Simulation summary

formula  symmetry  system  theory  remark  result  experimental value
Ti<sub>2</sub>GeN  R-3m, no. 166  -  PET-OMAD-S (machine-learned potential)  -  E<sub>form</sub> -1.32 eV/atom  -
Hg<sub>2</sub>Cd<sub>3</sub>SSe<sub>4</sub>  Imm2, no. 44  -  r²SCAN  doubtful: the gap is so narrow that the bands may be inverted  m<sub>e</sub>* 0.04 m0  -
MoVC  Cmmm, no. 65  -  r²SCAN+SOC  -  near-Fermi-level density of states (DOS, window half-width ≈ 0.2 eV) 0.699 states/eV per atom  -
La<sub>2</sub>Mn<sub>2</sub>O<sub>3</sub>S<sub>2</sub>  I4/mmm, no. 139  -  r²SCAN  -  magnetization M 0.00 μ_B/atom  -
boron tribromide  P6<sub>3</sub>/m, no. 176  at 2 GPa  PET-OMAD-S+D3(BJ) (machine-learned potential)  without LO-TO splitting  top zone-centre optical mode 800 1/cm  -
L10 MnPd  P4/mmm  +3% uniaxial strain along [001]  rSCAN  -  cell volume per atom 14.9 Å³ per atom  unstrained MnPd (P4/mmm): volume = 14.84 Å³/atom (diffraction)
rutile tin dioxide  -  -1.2% biaxial strain in the (100) plane  PET-OMat-S+D3(BJ) (machine-learned potential)  without LO-TO splitting  top zone-centre optical mode 734 1/cm  unstrained SnO2 (rutile (cassiterite), P42/mnm): highest zone-centre phonon = 773 cm⁻¹ (Raman)
KLi2Sb  Amm2  -  CAM-B3LYP  -  cell volume per atom 29.6 Å³ per atom  -
YCu<sub>3</sub>Sb<sub>2</sub>  P-3m1, no. 164  -  revTPSS  -  calculated VBM–CBM gap 0.00 eV  -
W<sub>2</sub>Cr<sub>3</sub>Mo  Amm2, no. 38  -  GGA-PBEsol  -  E<sub>form</sub> 0.08 eV/atom  -
Cs<sub>3</sub>OI  Pm-3m, no. 221  -  LDA  doubtful: the gap is so narrow that the bands may be inverted  m<sub>e</sub>* 0.28 m0  -
Mg<sub>2</sub>CdZnSe<sub>2</sub>S<sub>2</sub>  C2, no. 5  -  vdW-DF  -  E<sub>form</sub> -1.15 eV/atom  -
NbSn<sub>3</sub>S<sub>2</sub>Se<sub>6</sub>  P3m1, no. 156  on the lattice of NbMo3S2Se6  r²SCAN+D3(BJ)+SOC  -  near-Fermi-level density of states (DOS, window half-width ≈ 0.4 eV) 0.492 states/eV per atom  -
Y<sub>2</sub>NbVO<sub>8</sub>  I-4, no. 82  -  PET-OMat-S (machine-learned potential)  -  isotropic shear modulus μ (Hill approximation) 36.28 GPa; Young's modulus E in the Hill approximation 99.82 GPa; largest normal-mode wavenumber at the simulation cell's Brillouin-zone center 786.0 1/cm; Poisson's ratio (Voigt–Reuss–Hill average) 0.376; speed of sound (longitudinal, polycrystalline) 6.056 km/s; shear sound speed (polycrystalline) 2.702 km/s  -
Ba<sub>2</sub>RuRhGe<sub>2</sub>  P-4m2, no. 115  -  BEEF-vdW  -  E<sub>form</sub> -0.57 eV/atom  -
Y<sub>3</sub>AlIn<sub>2</sub>O<sub>9</sub>  Cc, no. 9  -  GGA-PBEsol  -  incompressibility 161 GPa  -